[PBEsol] Fe2 In3 (space group P-3m1): bulk modulus = 93 GPa
[PBEsol] Cu1 O4 Y2 (space group I4/mmm): density of states within about 0.2 eV of the Fermi level = 0.097 states/eV per atom, shear modulus (Hill average) = 65.19 GPa, Young's modulus (Hill average) = 172.1 GPa, elastic constant C11 = 311.2 GPa, elastic constant C12 = 180.7 GPa, elastic constant C13 = 57.99 GPa
[mBEEF] Al1 Cu1 Pt2 W2 (space group P2_1/m), -3% biaxial strain parallel to (001), zero out-of-plane strain: density of states within about 0.4 eV of the Fermi level = 0.466 states/eV per atom
[SevenNet-l3i5 (machine-learned potential)] Sc3RuCoGa4 (space group P-6): elastic constant C44 = 34.94 GPa, Poisson's ratio (Hill average) = 0.373, longitudinal speed of sound in a polycrystal = 4.955 km/s, transverse speed of sound in a polycrystal = 2.233 km/s, elastic Debye temperature = 294.2 K
[rVV10] tetragonal CHN, P = 1 GPa: volume = 11 Å³/atom
[r²SCAN] Fe1 Ni6 (space group R-3m): lattice constant a = 2.475 Å, lattice constant c = 42.45 Å, density = 9.028 g/cm³, mean distance to the nearest neighbour = 2.464 Å
[PBEsol] Ir2 Si2 Sr1 (space group I4/mmm): lowest optical phonon at the zone centre (negative if imaginary) = 132.6 cm⁻¹
[HSE06] UBiTe (space group P4/nmm), +2% biaxial strain in the (001) plane: net magnetic moment = 0.9 μB/atom; vs experiment: unstrained UBiTe (P4/nmm): saturation moment per atom = 0.7333 μB (single crystal, along c, 2 K, VSM magnetisation against field)
[WC] As2 Cr3 O2 Sr2 (space group I4/mmm), treated as non-magnetic: density of states within about 0.4 eV of the Fermi level = 0.999 states/eV per atom
[HSE06+D3(BJ)] C3H5NSe2 (space group P-1), on the lattice of C3H5NS2: calculated smallest direct gap = 3.032 eV
[PBEsol] Al1 Co4 Cu1 Ti2 (space group P4/mmm), P = 10 GPa: volume = 11 Å³/atom
[r²SCAN] Ba2TiNbO6 (space group P4/mmm): volume = 13 Å³/atom
[r2SCAN+D3(BJ)] Pb4H6Cl10Si4 (space group P-1), -2.4% uniaxial strain along [100] (remark: doubtful): hole mass (harmonic mean over directions) = 5.195 m_e
[r2SCAN+rVV10] Cl4 F2 Sn1 Tl2 (space group C2/m), biaxially strained by -1% in the (001) plane: volume = 24 Å³/atom
[r²SCAN] ordered Mg0.5Cd0.5Se (space group Amm2): volume = 29 Å³/atom
[PET-OMAD-S+D3(BJ) (machine-learned potential)] Sc4GaN5 (space group I-4m2), on the lattice of In4GaN5: bulk modulus = 112 GPa
[HSE06] PbCd4SSe4 (space group R3m): calculated band gap = 0.5 eV
[r2SCAN+D3(BJ)] ordered Hf0.8Zr0.2S1.2Se0.8 (space group P3m1), P = 2 GPa: mean electron effective mass = 0.59 m_e
[PET-OMAD-S (machine-learned potential)] Ga1 Li2 Se2 Te2 Tl1 (space group P1): bulk modulus = 28 GPa
[r²SCAN] Mn2 W1 Zn1 (space group P4/mmm) (remark: doubtful): lowest optical phonon at the zone centre (negative if imaginary) = 134.3 cm⁻¹
[PBEsol] ordered Ba0.5Sr0.25Ca0.25S (space group P2/m): lowest optical phonon at the zone centre (negative if imaginary) = 68.92 cm⁻¹
[AM05] BaRuN3 (space group C2/m) (remark: doubtful: it includes the strain energy of another functional's geometry): energy relative to the Pmc21 structure = 11.76 meV/atom
[PBEsol] Ca2Co2N3 (space group C2/m), at 15 GPa: net magnetic moment = 0.0 μB/atom
[HSE06] ordered Zn0.5Hg0.5SiP2 (space group I-4) (remark: doubtful): mean electron effective mass = 0.33 m_e